First-principles data

When Bi$_4$Sn$_4$AuPd (P222$_1$) (2/2 SL) is calculated with DFT-r2SCAN, the computed VBM–CBM gap is 0.00 eV. We ran DFT-PBE on half-Heusler NiZrGe (F$\bar{4}$3m) (remark: doubtful: it includes the strain energy of another functional's geometry) and found that its formation energy per atom is -0.75 eV per atom. When NbTaSi$_2$C$_4$ (P3m1) (1/1 SL) is calculated with DFT-PBEsol, the computed VBM–CBM gap is 0.00 eV. We ran PET-OMAD-S (machine-learned potential) on CuIr (P4/nmm) (2 + 2 superlattice) and found that its formation energy per atom is 0.05 eV per atom. When SiGeS$_4$ (Pccm) (1/1 SL) is calculated with r2SCAN+D3(BJ), the density ρ is 2.526 g/cm³, the nearest-neighbor distance averaged over all atoms is 2.179 Å, the cell length a is 5.707 Å, the unit-cell edge length b is 9.280 Å, the cell length c is 5.682 Å and the average bond length from Si to its 4 closest atoms is 2.144 Å. We ran PBEsol0 on Al$_2$In$_2$ScYN$_6$ (P3m1) (1/1 SL) and found that its computed VBM–CBM gap is 3.23 eV. When a two-dimensional structure of WSTe (parallel-stacked bilayer, S on top of Te) is calculated with PBE+D3(BJ) (remark: doubtful), the CBM depth below vacuum is 3.01 eV. We ran DFT-PBEsol on Fe6NiPt (P4/mmm) (1 + 1 superlattice) and found that its DOS near E$_F$ (about ±0.4 eV) is 1.032 states/eV per atom, its spin polarization P close to the Fermi level is -46.53 % and its highest spin moment of any atom is 2.687 Bohr magnetons. When VAl$_2$SbO$_8$ (P3m1) (1/1 SL) is calculated with optB88-vdW (remark: doubtful), the harmonic mean of the directional hole effective masses is 2.317 mₑ. We ran MACE-MPA-0 (machine-learned potential) on Sn$_2$Pd$_2$AuCuAg$_2$ (Pm) (1/1 SL) (remark: doubtful: it relaxed to a cell whose proportions differ from the given one's by over 8%) and found that its K$_0$ is 95 GPa. When MoHfCN (P3m1) (3/3 SL) is calculated with PET-OMAD-S (machine-learned potential), the mean atomic volume is 11.1 Å³/atom. When NiCoFe$_2$Be$_2$Si$_2$ (P$\bar{4}$m2) (1/1 SL) is calculated with revPBE, the DOS near E$_F$ (about ±0.4 eV) is 0.331 states/eV per atom. We ran HSEsol on a two-dimensional structure of SbGaSe$_2$S and found that its computed VBM–CBM gap is 1.10 eV. We ran DFT-HSE06 on a two-dimensional structure of MgI$_2$ (parallel-stacked bilayer with I directly above non-interfacial I) and found that its computed VBM–CBM gap is 4.55 eV. We ran r2SCAN+D3(BJ) on a sheet of SnZnTe2 (two layers, parallel, Te over a hollow) and found that its cell length a is 4.272 Å, its nearest-neighbor distance averaged over all atoms is 2.706 Å, its height difference Δz between the highest and lowest atoms is 13.49 Å and its spacing d between monolayer centers in the bilayer is 8.443 Å. We ran DFT-HSE06 on a two-dimensional structure of WSeTe (two stacked monolayers, same orientation, tellurium over hollow sites) (remark: doubtful) and found that its CBM depth below vacuum is 4.33 eV. When a two-dimensional structure of BiSbTe$_3$ (bilayer, 180° twist, Te on top of Sb) is calculated with PBE+D3(BJ), the ionisation energy is 4.79 eV. When a two-dimensional structure of SbNbC$_2$ (parallel-stacked bilayer, Sb on top of Nb) is calculated with DFT (LDA), the computed VBM–CBM gap is 0.00 eV. When CoWTa$_2$ (Fm$\bar{3}$m) is calculated with MACE-MPA-0 (machine-learned potential), the polycrystalline shear modulus in the Voigt-Reuss-Hill approximation is 84.79 GPa, the VRH Young's modulus is 228.5 GPa, the C$_{11}$ is 368.3 GPa, the C$_{12}$ is 190.4 GPa, the C$_{44}$ is 82.14 GPa and the highest Gamma-point phonon wavenumber of the calculated cell is 197.3 cm⁻¹. We ran DFT (LDA) on a two-dimensional structure of Ta$_2$SiS$_2$ (parallel bilayer, S-on-S stacking) and found that its DOS near E$_F$ (about ±0.2 eV) is 0.365 states/eV per atom. We ran DFT-PBEsol on FePb$_2$Se$_2$Te (P3m1) and found that its formation energy per atom is -0.18 eV per atom. When a two-dimensional structure of Si$_3$H (bilayer, one layer rotated by 180°, H at the hollow site) is calculated with rev-vdW-DF2, the bilayer binding energy is 0.211 J m-2. When a two-dimensional structure of MoS$_2$ (parallel-stacked bilayer, S on top of Mo) is calculated with WC (remark: doubtful), the CBM depth below vacuum is 4.29 eV. We ran SevenNet-0+D3(BJ) (machine-learned potential) on TaCuO$_3$ (R$\bar{3}$c) and found that its mean atomic volume is 11.1 Å³/atom. We ran DFT (LDA) on a two-dimensional structure of NbS$_2$ and found that its computed VBM–CBM gap is 0.00 eV. When a two-dimensional structure of CdBr$_2$ (parallel-stacked bilayer with Br directly above non-interfacial Br) is calculated with r2SCAN+D3(BJ), the cell length a is 3.988 Å, the nearest-neighbor distance averaged over all atoms is 2.785 Å, the height difference Δz between the highest and lowest atoms is 9.459 Å and the spacing d between monolayer centers in the bilayer is 6.321 Å. We ran PBE+D3(BJ) on SnZnO$_2$ (P4mm) (1/1 SL) and found that its mean atomic volume is 16.8 Å³/atom. When a two-dimensional structure of InSbSe$_2$Te (parallel-stacked bilayer, Te on top of Se) is calculated with PET-OMat-S+D3(BJ) (machine-learned potential), the bilayer binding energy is 0.241 J m-2. We ran DFT-PBE on Li$_4$TeSeO$_6$ (P1) (2/2 SL) (remark: doubtful: it includes the strain energy of another functional's geometry) and found that its formation energy per atom is -1.46 eV per atom. When Mo$_2$CrVN$_4$ (P$\bar{3}$m1) (2/2 SL) is calculated with DFT-PBE (remark: doubtful), the DOS near E$_F$ (about ±0.4 eV) is 0.585 states/eV per atom. We ran PET-OMAD-S (machine-learned potential) on stishovite (SiO$_2$) and found that its mean atomic volume is 7.9 Å³/atom. Measurements on SiO2 (P42/mnm) find a volume of 7.75 Å³/atom (diffraction). When Ca$_2$Cs$_2$Br$_3$Cl$_3$ (P$\bar{6}$m2) (1/1 SL) is calculated with PET-OMAD-S+D3(BJ) (machine-learned potential), the formation energy per atom is -2.32 eV per atom.